Calculations on N-phase sodium niobium oxide with hybrid DFT (HSE06) yield a computed band gap of 4.32 eV. Experimentally, NaNbO3 (Pbcm) has an optical gap of 3.5 eV (at an unstated temperature, by electron energy-loss spectroscopy, on a polycrystal).

Calculations on ordered Ga0.5Al1.5O3 in R-3, #148 with hybrid DFT (HSE06) yield a computed band gap of 6.89 eV. In experiments on Ga0.5Al1.5O3 (alloy, R-3c), the band gap is 7.88 eV (film, XPS energy-loss onset).

Calculations on In2SeS2 in P-3m1, #164 with hybrid DFT (HSE06) yield a computed band gap of 1.76 eV.

Calculations on CsAl2SbTe2 in P42/mmc with HSE06+D3 yield a computed band gap of 1.68 eV.